## stibioclaudetite (SbAsO₃) (space group P2₁/c, No. 14)
HSE06+D3 results
formation energy: -1.26 eV/atom

## Hf₃GeN₂ (space group P6₃/mmc, No. 194)
r2SCAN meta-GGA results
formation energy: -1.44 eV/atom

## Hf2Co3Si4 (space group Pbcn)
r2SCAN meta-GGA results
formation energy: -0.70 eV/atom

## famatinite Cu3SbS4 (space group I-42m)
r2SCAN+rVV10 results
formation energy: -0.32 eV/atom
experiment: formation enthalpy -248 kJ/mol (powder, 298 K, EMF)

## Ta3C (space group R-3m)
r2SCAN meta-GGA results
formation energy: -0.42 eV/atom

## CaBiO₃ (space group P2₁/c, No. 14)
HSE06 hybrid DFT results
formation energy: -1.79 eV/atom

## Ti₃VO (space group Pm3̄m, No. 221), spin polarization neglected
r2SCAN meta-GGA results
formation energy: -1.13 eV/atom

## Hf4Co2In3Ga2 (space group P2/m)
r2SCAN meta-GGA results
formation energy: -0.39 eV/atom